First-principles data

WSeS [C2/m], selenium-site tellurium (TeSe) (site 1 of 2), 1 of 8 replaced
functional: HSE
calculated largest gap near E_F: 1.514 eV
calculated energy gap between occupied and unoccupied states: 1.514 eV
experiment: WSeS (P3m1): optical gap 1.9 eV (film, 1 layer, 0 K, photoluminescence)

GeAsSe [Pnna], 2D form, layer number N = 1
functional: SevenNet-0+D3(BJ) (machine-learned potential)
ΔE_f: -0.08 eV per atom

AgAu2 [Immm], (010) surface plane, 6.1 Å thick
functional: PET-OMAD-S (machine-learned potential)
surface energy per unit area: 1.20 J/m²

RhAl3 [Pm-3m], aluminum-site silicon (SiAl), 1 of 24 replaced
functional: GGA-PBEsol
D(E) averaged from about 0.4 eV below to about 0.4 eV above E_F: 0.328 states/eV per atom

TaNb3Se8 [P2/m], niobium-site vanadium (site 1 of 2), 1 of 6 replaced
functional: PET-OMat-S (machine-learned potential)
ΔE_sub: 0.15 eV

ThRu2Ge2 [I4/mmm], (100) surface, 8.5 Å film
functional: DFT-LDA
D(E) averaged from about 0.2 eV below to about 0.2 eV above E_F: 0.711 states/eV per atom

WMoB [P3m1], neutral boron self-interstitial (B_i), 27-atom supercell
functional: GGA-PBEsol
maximum displacement of a host atom from its unrelaxed position: 0.083 Å

Ga3P3H2 [R3m], phosphorus-site tellurium (TeP) (site 3 of 3), 1 of 12 replaced
functional: PBE+D3(BJ)
calculated energy gap between occupied and unoccupied states: 0.000 eV

In7AlAs6Sb2 [Pm], neutral In vacancy (site 1 of 7), 32-atom cell
functional: GGA-PBEsol
calculated energy gap between occupied and unoccupied states: 0.000 eV

Au [Fm-3m], (111) surface plane, 21.2 Å thick
functional: PBEsol+D3(BJ)
D(E) averaged from about 0.2 eV below to about 0.2 eV above E_F: 0.298 states/eV per atom

tetragonal SrTiO3 [I4/mcm], (100) surface, 11.1 Å film
functional: MACE-MPA-0 (machine-learned potential)
surface energy per unit area: 0.88 J/m²

CdHgZn2S4 [P3m1], (11-20) surface plane, 7.9 Å thick
functional: r²SCAN
ionization potential (IP): 6.19 eV